Calculated properties

With r²SCAN+U, we obtain for Tl2HgNpCl8 in P2/m, #10 a volume of 33.9 Å³/atom.
With DFT (r2SCAN), we obtain for YPt4CuGa2 in R-3m, #166 a volume of 16.6 Å³/atom.
Calculations on VP2O4Cl7 in P-1, #2 with r²SCAN+rVV10 yield a volume of 21.7 Å³/atom.
Calculations on MgPt4Zn8 in I4/mmm with DFT (r2SCAN) yield a volume of 15.7 Å³/atom.
With r²SCAN+rVV10, we obtain for CrUSe4 in P2/m, #10 a volume of 25.5 Å³/atom.
With r²SCAN+U+rVV10, we obtain for Ni(NH3)2Cl2 in C2/m, #12 a volume of 10.3 Å³/atom.
With DFT (r2SCAN), we obtain for Ag2Ga5 in C2/m, #12 a volume of 17.7 Å³/atom.
With r²SCAN+U, we obtain for Cu3FeO6 in Cmmm, #65 a volume of 9.9 Å³/atom.
With r²SCAN+rVV10, we obtain for C16H22CdN4O8 in P-1, #2 a volume of 9.1 Å³/atom.
With DFT (r2SCAN), we obtain for K2EuIO6 in Fm-3m, #225 a volume of 14.4 Å³/atom.
With r²SCAN+rVV10, we obtain for C6H14N2O10 in P-1, #2 a volume of 8.1 Å³/atom. Measurements on C6H14N2O10 (P-1) find a volume of 8.50 Å³/atom (93 K, diffraction).
With DFT (r2SCAN), we obtain for Pt2MnAl in P4/mmm a volume of 14.5 Å³/atom.
Calculations on Lu(SeO3)Cl in Pnma, #62 with DFT (r2SCAN) yield a volume of 17.8 Å³/atom.
Calculations on LaPt3Au2 in P6/mmm, #191 with DFT (r2SCAN) yield a volume of 19.6 Å³/atom.
Calculations on La2AuGe3 in Imm2 with DFT (r2SCAN) yield a volume of 23.9 Å³/atom.
With r²SCAN+rVV10, we obtain for PbGa2Br8 in C2/m, #12 a volume of 34.1 Å³/atom.
Calculations on La2RhGe in P2_1/m, #11 with DFT (r2SCAN) yield a volume of 26.4 Å³/atom.
With r²SCAN+rVV10, we obtain for C8H4O8Pb2 in P-1 a volume of 10.8 Å³/atom. As measured, it has a volume of 11.03 Å³/atom (293 K, diffraction).
With DFT (r2SCAN), we obtain for HfMn4Ge6 in Fmm2, #42 a volume of 15.9 Å³/atom.
Calculations on CrHf3S6 in R-3, #148 with DFT (r2SCAN) yield a volume of 20.3 Å³/atom.
Calculations on Rb3TmNb2O8 in P-3m1 with DFT (r2SCAN) yield a volume of 18.4 Å³/atom.
Calculations on Sr4Nb2O9 in P1, #1 with DFT (r2SCAN) yield a volume of 16.1 Å³/atom.
Calculations on VCu4Zn5 in P4/mmm with DFT (r2SCAN) yield a volume of 12.7 Å³/atom.
Calculations on C10H10N2 in Fdd2, #43 with r²SCAN+rVV10 yield a volume of 8.9 Å³/atom. Measurements on it find a volume of 9.37 Å³/atom (120 K, diffraction).
With DFT (r2SCAN), we obtain for Hf2NbZn in P4/mmm a volume of 18.9 Å³/atom.
Calculations on HfNbMo in Amm2, #38 with DFT (r2SCAN) yield a volume of 18.8 Å³/atom.
With r²SCAN+rVV10, we obtain for BaAg2GaTe4 in I-42m, #121 a volume of 31.1 Å³/atom.
With r²SCAN+U, we obtain for CuMg14NiO16 in Pmmm, #47 a volume of 9.3 Å³/atom.
With r²SCAN+rVV10, we obtain for C12H12Cl4N2O4 in C2/c, #15 a volume of 10.5 Å³/atom.
With r²SCAN+U, we obtain for Rb2U3NbO12 in C2/m, #12 a volume of 18.4 Å³/atom.
Calculations on Ba4Ag4Si2Te9 in Pbam with r²SCAN+rVV10 yield a volume of 31.8 Å³/atom.
With r²SCAN+rVV10, we obtain for Ga(NO2)(NO3)4 in I-4 a volume of 12.0 Å³/atom. Experiment gives Ga(NO2)(NO3)4 (C2) a volume of 12.78 Å³/atom (173 K, diffraction).